At the r2SCAN level, Ta4NbW (P4/mmm, tetragonal) shows a lattice constant a of 3.270 Å, a lattice constant c of 9.884 Å, a density of 15.72 g/cm³, a mean distance to the nearest neighbour of 2.815 Å and a shortest distance between two atoms of 2.795 Å. According to r2SCAN, N substituting for O (5-fold site) in Sr2ZnTeO6 (C2/m) (1 in 24) has a lattice constant a of 9.715 Å, a lattice constant b of 5.617 Å, a lattice constant c of 5.693 Å, a mean distance from the doped site to its 2 nearest neighbours of 2.010 Å and a change in volume per atom of 0.571 %. According to r2SCAN, the Nb_Te defect in a sheet of ZrTeS4 (sublattice concentration 1/6) has a lattice constant a of 3.730 Å, a lattice constant b of 6.509 Å, a height between the outermost atoms of 2.962 Å, a mean distance from the doped site to its 6 nearest neighbours of 2.522 Å and a change in area per atom of -1.530 %. At the r2SCAN level, Co substituting for Cu in Cu2NiAsS4 (I-42m) (1 in 8) shows a lattice constant a of 5.234 Å, a lattice constant c of 10.36 Å, a mean distance from the doped site to its 4 nearest neighbours of 2.124 Å and a change in volume per atom of -0.298 %. At the r2SCAN level, Sc6PdSi2 (P31m, trigonal) (remark: doubtful: the cell's symmetry or starting geometry may have kept it from a lower structure) shows a lattice constant a of 7.345 Å and a lattice constant c of 3.946 Å. According to r2SCAN, HfPt6Ga (P4/mmm) has a lattice constant a of 3.971 Å, a lattice constant c of 7.876 Å, a density of 18.97 g/cm³, a mean distance to the nearest neighbour of 2.788 Å and a mean distance from Ga to its 12 nearest neighbours of 2.790 Å. According to r2SCAN, a 2D sheet of PtSSe has a lattice constant a of 3.615 Å, a lattice constant b of 18.78 Å and a height between the outermost atoms of 2.840 Å. According to r2SCAN, Ta3B4 (Immm, orthorhombic) has a lattice constant a of 3.135 Å, a lattice constant b of 3.285 Å and a lattice constant c of 14.01 Å. In experiments on it, a = 3.133 Å (on the paper's own axes).